Crystal; Space group; System; Functional; Remark; Result; measured
WRu₃CoSi₅; P4mm, no. 99; +2.4% biaxial strain in the (001) plane; r²SCAN; -; "mean density of states in a window of roughly ±0.2 eV centred on E_F 0.456 states/eV per atom; E(ε) − E(0) 19.00 meV per atom; mean in-plane stress σ_∥ (positive = tensile) 10.40 GPa"; -
Cd₅ZnSSe₅; P3m1, no. 156; -; SevenNet-0 (machine-learned potential); -; K_0 46 GPa; -
InI₃; -; two-dimensional (2D) nanosheet; GGA-PBEsol; -; electron affinity χ 4.48 eV; -
CaFePdGe2; I-4m2; -; PET-OMat-S (machine-learned potential); "not the ground state; without LO-TO splitting"; ω_max(Γ) 253 cm-1; -
trigonal Se; P3121; -; LDA; doubtful: it relaxed to a cell whose proportions differ from the given one's by over 8%; m_h* (harmonic average over directions) 0.130 m_e; hole mass = 1.4 m_e (trigonal, density-of-states)
MoRh3Al2; P4/mmm; +1.5% uniaxial strain along [001], other dimensions held; MACE-MPA-0 (machine-learned potential); -; "E(ε) − E(0) 3.010 meV per atom; applied uniaxial stress (σ > 0 for tension) 4.544 GPa"; -
SiP₂O₇; P6₃/m, no. 176; +1% biaxial strain in the (0001) plane; HSE06@PBE; -; calculated direct gap E_g,dir 8.045 eV; -
Ir₃NiGa₂; P3̄m1, no. 164; -; PET-OMat-S (machine-learned potential); without LO-TO splitting; ω_max(Γ) 233 cm-1; -
NiCuIn₂; P6̄m2, no. 187; -; RPA@r²SCAN; -; ΔE_f 0.09 eV atom⁻¹; -
H₄CuO₂F₂; C2/m, no. 12; -; r²SCAN+rVV10; -; "cell parameter a 6.339 angstrom; b lattice parameter 7.299 angstrom; length of lattice vector c 3.209 angstrom; density 3.200 g/cm^3; average nearest-neighbor distance 1.230 angstrom; lattice angle β of the conventional cell 105.9 degrees"; b = 7.397, c = 3.301 Å (single crystal, single-crystal X-ray diffraction, on the paper's own axes), density = 2.93 g/cm³ (298 K, direct density measurement)
V₆NiBi₂; P6̄2m, no. 189; -; r²SCAN; -; lowest optical-branch frequency at the BZ center (negative for an imaginary mode) -84.38 cm-1; -
Fe₄CuAl₅; P4/mmm, no. 123; -; rMS-RPBEl; -; calculated electronic band gap 0.00 eV; -
half-Heusler TiPtGe; F-43m; +0.75% uniaxial strain along [110]; LDA; -; calculated electronic band gap 0.85 eV; -
Be₂CuInTe₄; I4̄2m, no. 121; -; GGA-PBEsol; without LO-TO splitting; ω_max(Γ) 457 cm-1; -
CaCuAsF; P4/nmm; -; BLYP; doubtful; mean density of states in a window of roughly ±0.2 eV centred on E_F 0.393 states/eV per atom; -
UCuAs2; P4/nmm; -; LDA; -; "mean density of states in a window of roughly ±0.2 eV centred on E_F 1.811 states/eV per atom; spin polarisation near the Fermi level 79.10 %; maximum spin magnetic moment on a single atom 1.795 μB"; -